DFT results

Formula & Symmetry & Case & Functional & Computed bandgap [eV] & expt. \\
\hline
Cd2Mg2S3Se & Pmm2 & - & LDA & 1.56 & - \\
Al$_2$In$_2$AsSb$_3$ & P$\bar{4}$m2, No. 115 & - & PBEsol & 0.30 & - \\
SrMgS2 & P4/mmm & on the lattice of CaMgS2 & HSE06 & 2.93 & - \\
WRb$_3$O$_3$F$_3$ & R3, No. 146 & applied [1$\bar{1}$00]–[11$\bar{2}$0] shear of +1.5% & HISS & 6.94 & - \\
PbIn$_2$Cl$_6$ & R3, No. 146 & - & DSH & 4.63 & - \\
PbSnIn$_8$ & C2/m, No. 12 & biaxial ε$_∥$ = -0.8%, (010) plane & HSE12s & 0.00 & - \\
Al$_2$Ga$_3$As$_3$P$_2$ & Cm, No. 8 & - & evGW0@r2SCAN & 2.00 & - \\
CoB & Cmcm, No. 63 & applied [010]–[100] shear of +1.12% & optB88-vdW & 0.00 & unstrained CoB (Pnma): band gap 0 eV (a metal, no gap) \\
PbLaSbO$_6$ & P312, No. 149 & - & GW (G0W0@HSE06) & 4.34 & - \\
ordered Mg$_{0.5}$Cd$_{0.5}$S & R$\bar{3}$m, No. 166 & - & HSE06 & 2.26 & - \\
Al$_2$Ga$_2$As$_3$Sb & Fmm2, No. 42 & - & AK13 & 1.47 & - \\
NaTl2NbSe4 & I-42m & - & DD-RSH-CAM & 2.60 & - \\
Ca2Zn2SeS3 & C2 & - & HSE06 & 3.28 & - \\
Hg2Zn2Se3Te & P-4m2 & - & HSE06 & 0.55 & - \\
fergusonite NbLaO$_4$ & - & - & PBEsol & 3.62 & optical gap 4.35 eV (from a fit that allows for excitons, at an unstated temperature, by diffuse reflectance, on a powder) \\
Zn$_6$Pd$_3$ZrHf$_2$ & Imm2, No. 44 & - & HISS & 0.00 & - \\
Ti2MoGeSi5 & C2 & - & HSE06 & 0.00 & - \\
Al$_2$PdPtZr$_2$ & P$\bar{6}$m2, No. 187 & lattice fixed to that of Zr$_2$PtPdGa$_2$ & HSE06 & 0.00 & - \\
Mn4C5 & I4/m & - & HSE06 & 0.00 & - \\
Sn$_3$STe$_5$ & P3m1, No. 156 & - & HSE06 & 0.00 & - \\
OsCsF$_6$ & R$\bar{3}$, No. 148 & - & MS0 & 1.81 & - \\
Cu$_4$K$_4$SeS$_3$ & Imm2, No. 44 & biaxial ε$_∥$ = +1.2%, (010) plane & PBEsol & 0.33 & - \\
Al3 Ce1 Cu1 & Fmm2, no. 42 & - & HSE06 & 0.00 & Al3 Ce1 Cu1 (tetragonal BaNiSn3 type, I4mm): band gap 0 eV (metallic, no gap) \\
CdP$_2$ & I4$_1$22, No. 98 & - & HSE06 & 1.37 & CdP2 (phase not stated): band gap 1.93 eV (approximate) \\
Ba4Zn3AgGe4 & I-42m & - & HSEsol & 0.00 & - \\
IrRuMoO$_6$ & P3m1, No. 156 & biaxial ε$_∥$ = +0.5%, (0001) plane & HSE06 & 0.00 & - \\
AlAgAu$_2$ & Cmmm, No. 65 & - & HSE03+SOC & 0.00 & - \\
Al$_2$AuZr & P4/mmm, No. 123 & lattice fixed to that of ZrAuGa$_2$ & LAK & 0.00 & - \\
Zn$_5$Cd$_2$MgS$_8$ & P3m1, No. 156 & lattice fixed to that of MgCd$_2$Zn$_5$Se$_8$ & SCAN0 & 3.26 & - \\
WAlCN & P3m1, No. 156 & - & r²SCAN & 0.00 & - \\
Ca$_2$OS & R$\bar{3}$m, No. 166 & - & MS1 & 2.96 & - \\
Rb2PI5 & I4mm & - & PBEsol & 1.70 & - \\